{"formula": "CsCl-type HfPt", "xc": "DFT (PBEsol)", "remark": "doubtful", "mean Fermi speed [10⁵ m/s]": 6.483}
{"formula": "LiOsO3", "sg": "R-3c", "xc": "PET-OMAD-S (machine-learned potential)", "atomic volume [Å3/atom]": 10}
{"formula": "Li2HgGa2As", "sg": "P3m1", "xc": "PET-OMAD-S (machine-learned potential)", "heat of formation [eV per atom]": -0.3}
{"formula": "wurtzite InAs", "sg": "P63mc", "xc": "HSE06+D3(BJ)", "calculated VBM–CBM gap [eV]": 0.5, "experimental value": "InAs (wurtzite, P63mc): band gap 0.44 eV (nanostructure, 300 K, polarized photocurrent spectroscopy)"}
{"formula": "Cu6TaNbTe8", "sg": "P-42m", "xc": "DFT (PBEsol)", "heat of formation [eV per atom]": -0.2}
{"formula": "LiSc2Ga2", "sg": "P4/mbm", "case": "+2.4% biaxial strain in the (100) plane, other dimensions held", "xc": "DFT (r2SCAN)", "remark": "doubtful: the k-mesh, or the interpolation on it, may be too coarse", "electronic DOS in a window of about ±0.2 eV centered on the Fermi energy [states/eV per atom]": 0.712}
{"formula": "AlPb2NbO6", "sg": "Pmm2", "xc": "DFT (PBEsol)", "atomic volume [Å3/atom]": 12}
{"formula": "Mo3ReS7Te", "sg": "Cm", "case": "(100) biaxial strain, ε = +2.25%", "xc": "PBE+D3(BJ)", "cell parameter a [Å]": 25.18, "b [Å]": 3.226, "length of lattice vector c [Å]": 5.619, "ρ [g/cc]": 6.164, "mean distance to the closest neighbouring atom [Å]": 2.429, "shortest Mo–neighbor distance in the first coordination shell [Å]": 2.408}
{"formula": "PdAg2Cu3Sn2", "sg": "Pm", "xc": "DFT (PBE)", "heat of formation [eV per atom]": -0.1}
{"formula": "bismuth telluride (Bi2Te3)", "case": "two-dimensional crystal, biaxial in-plane strain ε = -1%", "xc": "PBE0@PBE", "ionization potential (IP) [eV]": 6.0}
{"formula": "cesium fluorosilicate (Cs2SiF6)", "sg": "Fm-3m", "xc": "HSE06@PBE", "calculated smallest valence-to-conduction band gap at the same k-point [eV]": 9.494}
{"formula": "dhcp aluminum", "case": "initial space group P63/mmc", "xc": "PW91", "calculated VBM–CBM gap [eV]": 0.0, "experimental value": "Al (phase not stated): band gap 0 eV (a metal, no gap)"}
{"formula": "rock-salt TiN", "sg": "Fm-3m", "case": "+1.6% uniaxial strain along [111]", "xc": "DFT (LDA)", "electronic DOS in a window of about ±0.2 eV centered on the Fermi energy [states/eV per atom]": 0.398, "mean Fermi speed [10⁵ m/s]": 7.349, "strain energy [meV atom⁻¹]": 3.294, "applied uniaxial stress (σ > 0 for tension) [GPa]": 7.215}
{"formula": "germania (GeO2)", "sg": "C2/c", "case": "(001) biaxial strain, ε = +1.6%", "xc": "DFT (PBE)", "remark": "doubtful", "mh* (harmonic average over directions) [mₑ]": 6.789}
{"formula": "AlGaN2", "sg": "P3m1", "xc": "SevenNet-l3i5 (machine-learned potential)", "atomic volume [Å3/atom]": 11}
{"formula": "Mn3InC", "sg": "Pm-3m", "case": "cell parameters taken from Ti3InC", "xc": "revPBE", "magnetic moment per atom [μB per atom]": 2.0}